Simulation summary

Calculations on γ-TaNO (under uniaxial strain of -0.8% in the [100] direction) with PBEsol yield a distance from O to its farthest first-shell neighbor of 1.980 Å and an average transverse strain of 0.247 %. With PET-OMat-S (machine-learned potential), we obtain for hexagonal InGaSe3 (No. 194) an atomic volume of 25.9 A^3/atom. In experiments on unstrained Al2O3 (α, R-3c), the band gap is 8.7 eV (single crystal). With PBE, we obtain for rhombohedral Al2O3 (No. 160) (-2% equibiaxial strain in (0001)) a calculated smallest direct gap of 4.355 eV. With PBE, we obtain for cubic Be15Zr6Fe8 (No. 225) an a of 11.06 Å. Calculations on tetragonal CaAl2HfO6 (No. 121) with PBEsol yield a m_h* (harmonic average over directions) of 1.000 m_e. With PBE+D3(BJ), we obtain for trigonal ordered In0.25Ga0.75Se0.5S0.5 (No. 156) (under uniaxial strain of -1.5% in the [1-100] direction) (remark: without LO-TO splitting) a maximum zone-center phonon frequency (no LO-TO splitting) of 324 cm^-1. With PBE, we obtain for orthorhombic CdBeSeTe (No. 25) a ρ of 5.257 g/cc, an average nearest-neighbor distance of 2.459 Å, an a of 4.074 Å, a lattice parameter b of 4.163 Å, a lattice constant c of 6.109 Å and a Be-site bond length averaged over the 4 nearest neighbours of 2.409 Å. Calculations on Cs2Pb2Br3I3 (Cmmm) (-0.75% biaxial strain in the (010) plane) with SevenNet-0 (machine-learned potential) yield an atomic volume of 47.4 A^3/atom. With LDA, we obtain for monoclinic Sn2C3Si3 (No. 8) (under uniaxial strain of +1.5% in the [001] direction) an atomic volume of 14.8 A^3/atom. Calculations on monoclinic CSi7 (No. 8) (-1.5% equibiaxial strain in (001)) with PBEsol yield an a of 11.95 Å, a lattice parameter b of 3.573 Å, a lattice constant c of 6.401 Å, a ρ of 2.570 g/cc, an average nearest-neighbor distance of 2.116 Å and a shortest C–X distance (X in the first shell) of 1.897 Å. In experiments on SrTiO3 (Pm-3m), the electron mass is 1.5 mₑ (a cyclotron mass, at a low temperature, by quantum oscillations, on electron-doped single crystals). Calculations on cubic SrTiO3 with PBE+U yield a m_e* of 0.59 m_e. Calculations on tetragonal In2Te5 (No. 87) with PBEsol (remark: doubtful) yield a total (electronic + ionic) dielectric constant of 24.5. Calculations on orthorhombic MnFeNi6 (No. 65) (+3% equibiaxial strain in (001)) with MACE-MPA-0 (machine-learned potential) yield an atomic volume of 11.6 A^3/atom. Calculations on CsCl-type LuAu (using the YAu cell parameters) with PBEsol yield a near-Fermi-level density of states (DOS, window half-width ≈ 0.2 eV) of 0.496 states/eV per atom, a ⟨v_F⟩ of 7.032 10⁵ m/s, a G_H of 34.80 GPa, a modulus of elasticity (Hill average) of 91.24 GPa, a C11 of 123.0 GPa and a C12 of 59.06 GPa. Calculations on cubic ordered Mg0.5Cd0.5 (No. 221) with PBEsol (remark: without LO-TO splitting) yield a maximum zone-center phonon frequency (no LO-TO splitting) of 184 cm^-1. Calculations on cubic perovskite CsPbF3 with HSE06@PBE yield a calculated bandgap of 3.32 eV.